fluorite-type NiSi₂ by DFT-PBEsol => DOS near EF (about ±0.2 eV) 0.298 states/eV per atom, average electron speed at the Fermi level 6.609 10⁵ m/s
Fe3CoB4 (space group C222) by DFT-PBE => total magnetic moment per atom 0.52 μ_B/atom
Ti₂MnCN₂ (space group P3m1) by MACE-MPA-0 (machine-learned potential) => Hill shear modulus 144.1 GPa, Young's modulus E in the Hill approximation 338.0 GPa, second-order elastic constant C11 398.4 GPa, second-order elastic constant C12 87.16 GPa, second-order elastic constant C13 76.63 GPa, second-order elastic constant C33 289.9 GPa
Cs₂RbBr₃ (space group I4/mmm) by DFT-PBE => ΔEf -1.86 eV per atom
IrCuAl₂ (space group P6₃mc), -1.2% uniaxial strain along [1-100] by DFT-PBEsol => DOS near EF (about ±0.2 eV) 0.398 states/eV per atom, E_strained − E_unstrained 1.375 meV atom⁻¹, uniaxial stress (tension positive) -2.515 GPa
KO₃Br (space group R3m), +4.5% shear strain between [0001] and [11-20] by MACE-MPA-0 (machine-learned potential) => E_strained − E_unstrained 1.157 meV atom⁻¹, τ_shear 0.427 GPa
cochromite (CoCr₂O₄), -1.6% biaxial strain in the (001) plane by rigid-ion Morse (force field) => V/N 10.4 Å3/atom; vs lab value: unstrained CoCr2O4 (Fd-3m): volume 10.34 Å³/atom (diffraction)
SnGeSi12 (space group R3m), -1.5% biaxial strain in the (0001) plane by DFT-PBEsol => perpendicular strain ε⊥ along the (0001) normal 0.743 %
ZrRuSi (space group P-62m), +4.5% shear strain between [1-100] and [11-20] by WC => DOS near EF (about ±0.2 eV) 0.451 states/eV per atom
HfTiSe₂Te₂ (space group P3m1), -1% biaxial strain in the (0001) plane by r2SCAN+D3(BJ) => perpendicular strain ε⊥ along the (0001) normal 0.527 %
ScCuFe₂S₄ (space group P4/mmm) by SevenNet-0 (machine-learned potential) => ΔEf -0.49 eV per atom
RbSn₂As₃O₁₂ (space group R3̄) by DFT (r2SCAN) => mass density 4.628 g cm⁻³, mean NN distance 1.797 Å, a 8.600 Å, unit cell dimension c 24.86 Å, ⟨d⟩ from the As site to its 4 NNs 1.690 Å
thortveitite-type Mg₂As₂O₇ (space group C2/m), +2% uniaxial strain along [100] by DFT (r2SCAN) => V/N 11.9 Å3/atom; vs lab value: unstrained Mg2As2O7 (C2/m): volume 11.77 Å³/atom (diffraction)
TaVSe5 (space group Pm), -1% biaxial strain in the (001) plane by PBE+D3(BJ) => longest center-to-vertex distance in the V coordination polyhedron 2.343 Å, perpendicular strain ε⊥ along the (001) normal 0.274 %
TiPtS4 (space group P3m1) by MACE-MPA-0+D3(BJ) (machine-learned potential) => ΔEf -0.90 eV per atom
SnGeSb₂Te₅ (space group P1), P1 order with 44% unlike pairs by DFT (r2SCAN) (remark: doubtful: it includes the strain energy of another functional's geometry) => ΔEf -0.09 eV per atom
Mg₂ZrTiO₆ (space group Fm3̄m) by DFT-PBEsol => lowest zone-center optical phonon frequency (negative if imaginary) -307.6 cm-1, birefringence n∥ − n⊥ relative to the optic axis 0.000
Nb₂WVO₈ (space group Cmm2) by HSEsol (remark: not the ground state) => maximum site-projected spin moment 1.471 Bohr magnetons
TiSiO₄ (space group Cmmm) by DFT (r2SCAN) => effective mass of electrons 0.91 m_0
CaMgNH (space group Imma) by DFT (r2SCAN) => mass density 2.443 g cm⁻³, mean NN distance 2.154 Å
ReTiMo₂Te₈ (space group Pmm2) by DFT-PBE => DOS near EF (about ±0.4 eV) 0.591 states/eV per atom, spin polarization near the Fermi level 2.34 %, maximum site-projected spin moment 0.187 Bohr magnetons
Sr₂HfZrO₆ (space group Pmm2) by MACE-MPA-0 (machine-learned potential) => V/N 14.6 Å3/atom
Al₃As₂Sb (space group P3m1) by DFT (r2SCAN) (remark: doubtful: it includes the strain energy of another functional's geometry) => ΔEf -0.46 eV per atom
GeBi₂Te₄, isolated sheet, +2% biaxial strain in its plane by PET-OMat-S (machine-learned potential) => lowest zone-center optical phonon frequency (negative if imaginary) 21.12 cm-1
CsRbIn2Cl6 (space group F-43m) by HSE06@PBE => calculated smallest valence-to-conduction band gap at the same k-point 2.747 eV
Ge3Si5 (space group Amm2), +3% biaxial strain in the (001) plane by DFT (r2SCAN) => V/N 21.8 Å3/atom
PbGeSi₆ (space group P3m1) by GFN1-xTB (tight binding) => lowest zone-center optical phonon frequency (negative if imaginary) 34.94 cm-1
Sc₂AlN₃ (space group R3), on the lattice of In2AlN3 by DFT-PBEsol => reciprocal of the direction-averaged inverse hole effective mass 2.851 m_0
NbV₃O₈ (space group P2/m) by MACE-MPA-0 (machine-learned potential) => V/N 11.0 Å3/atom
HfSi6C7 (space group R3m) by DFT-PBE => effective mass of electrons 1.05 m_0
SnHfO₂S (space group P4/mmm) by GLLB-SC => effective mass of electrons 0.17 m_0
rutile GeO₂ by WC (remark: doubtful: it includes the strain energy of another functional's geometry) => ΔEf -1.71 eV per atom; vs lab value: formation enthalpy -580.1 kJ/mol (298.15 K)